Computed values

Formula  Space group  System  measured  Theory  Remark  Result
NiAs-type aluminum arsenide  P6$_{3}$/mmc  $\mathrm{Se_{Al}}$ center, 1-in-18 replacement  -  r2SCAN meta-GGA  -  near-Fermi-level density of states (DOS, window half-width ≈ 0.4 eV) 0.185 states/eV per atom
2H-ScCuO$_{2}$  -  $\mathrm{W_{Sc}}$ center, 1-in-8 replacement  undoped ScCuO2 (phase not stated): optical gap = 3.3 eV  PBE0  -  calculated maximum bandgap in the neighbourhood of the Fermi energy 2.687 eV; calculated energy of the lowest unoccupied state relative to the highest occupied state 2.687 eV; total magnetization of the cell 3 μB; highest spin magnetic moment among all atomic sites 2.254 μB
Be$_{5}$Zn$_{5}$S$_{8}$Te$_{2}$  Cm  $\mathrm{Cu_{Zn}}$ center (site 3 of 5), 1-in-10 replacement  -  HSE06 hybrid DFT  doubtful: it includes the strain energy of another functional's geometry  substitutional energy 1.0 eV
SrClBr  P4/nmm  -  -  HISS  -  calculated maximum bandgap in the neighbourhood of the Fermi energy 5.915 eV; calculated energy of the lowest unoccupied state relative to the highest occupied state 5.915 eV
RhPt$_{5}$Pd$_{4}$(110) surface  P4/mmm  7.8 Å thick film  -  vdW-DF-C09  -  vacuum work function 5.4 eV
LaScLu$_{2}$S$_{6}$  Pmn2$_{1}$  -  -  PET-OMAD-S (machine-learned potential)  -  bulk modulus B 61 GPa
HfZr$_{7}$O$_{4}$  Cm  -  -  DFT (PBEsol)  -  longitudinal wave speed c$_{L}$ in a polycrystal 6.233 km/s; S-wave velocity of the polycrystalline material 3.606 km/s; Debye temperature from elastic wave velocities 479.2 K
TiIrCoSi  F-43m  -  -  DFT-LDA  not the ground state; doubtful: it includes the strain energy of another functional's geometry  E$_{form}$ -0.7 eV/atom
Sc$_{3}$Ga  Pm$\bar{3}$m  -  -  SevenNet-l3i5 (machine-learned potential)  -  E$_{form}$ -0.3 eV/atom
Na2In2GeSe6  Cc  Sb substituting for Ge, 1 in 4  undoped Na2In2GeSe6 (Cc): band gap = 2.47 eV (powder, UV-vis-NIR diffuse reflectance)  HSE06 hybrid DFT  -  calculated maximum bandgap in the neighbourhood of the Fermi energy 1.285 eV; calculated energy of the lowest unoccupied state relative to the highest occupied state 0.000 eV
Fe$_{2}$Ir$_{5}$Ni$_{2}$(100) surface  C2/m  10.5 Å thick film  -  HSE06 hybrid DFT  not the ground state  near-Fermi-level density of states (DOS, window half-width ≈ 0.2 eV) 0.403 states/eV per atom; spin polarization P close to the Fermi level -15.29 %; highest spin magnetic moment among all atomic sites 3.548 μB
Cu6InSn  P-6m2  (11-20) surface, 13.6 Å film  -  r2SCAN+D3(BJ)  -  surface energy γ 1.6 J/m2
In$_{2}$Ga$_{3}$Al$_{2}$Sb$_{7}$  Imm2  neutral $\mathrm{Al_{Sb}}$ center (site 5 of 7), 28-atom simulation cell  -  HSE06 hybrid DFT  doubtful: the moment doesn't fit the electron count, so bands are partly filled on this k-mesh  calculated maximum bandgap in the neighbourhood of the Fermi energy 0.357 eV; calculated energy of the lowest unoccupied state relative to the highest occupied state 0.000 eV; total magnetization of the cell 0.750 μB; highest spin magnetic moment among all atomic sites 0.137 μB
Mn$_{2}$Pd$_{9}$Al  P4/mmm  neutral $\mathrm{Va_{Pd}}$ center (site 1 of 4), 48-atom host supercell, chemical potentials taken from the elemental phases  -  r2SCAN meta-GGA  -  energy of formation 1.1 eV
VNiSi(010) surface  Pnma  3.5 Å thick film  -  BEEF-vdW  -  near-Fermi-level density of states (DOS, window half-width ≈ 0.2 eV) 0.836 states/eV per atom; spin polarization P close to the Fermi level -3.16 %; highest spin magnetic moment among all atomic sites 0.726 μB
V$_{4}$InAlC$_{2}$(11$\bar{2}$0) surface  P$\bar{6}$m2  7.3 Å thick film  -  r2SCAN meta-GGA  -  vacuum work function 3.9 eV
NbMoAs$_{3}$  Cm  -  -  r2SCAN meta-GGA  -  average nearest-neighbor distance around Mo (CN = 6) 2.578 angstrom; average nearest-neighbor distance around Nb (CN = 6) 2.615 angstrom
SrNiGe$_{2}$(100) surface  Cmmm  4.1 Å thick film  -  HSEsol  -  calculated bandgap 0.0 eV
SrPt$_{2}$In$_{2}$  C2/m  -  -  BEEF-vdW  -  near-Fermi-level density of states (DOS, window half-width ≈ 0.2 eV) 0.411 states/eV per atom
MgY$_{2}$Rh  P4/mmm  neutral $\mathrm{He_{i}}$ center, 32-atom simulation cell  -  DFT (PBEsol)  -  near-Fermi-level density of states (DOS, window half-width ≈ 0.4 eV) 0.765 states/eV per atom
Ta$_{2}$WMo$_{3}$N$_{4}$(110) surface  P4mm  4.2 Å thick film  -  HSE06 hybrid DFT  -  near-Fermi-level density of states (DOS, window half-width ≈ 0.2 eV) 0.581 states/eV per atom
CuInO$_{3}$  R3m  -  -  r2SCAN+D4  -  mean atomic volume 11 Å³ per atom
corundum-type indium sulfide  -  $\mathrm{Re_{In}}$ center, 1-in-12 replacement  -  r2SCAN+D3(BJ)-ATM  -  substitutional energy 2.2 eV
In$_{5}$Al  Cmmm  -  -  BEEF-vdW  doubtful: it includes the strain energy of another functional's geometry  E$_{form}$ 0.1 eV/atom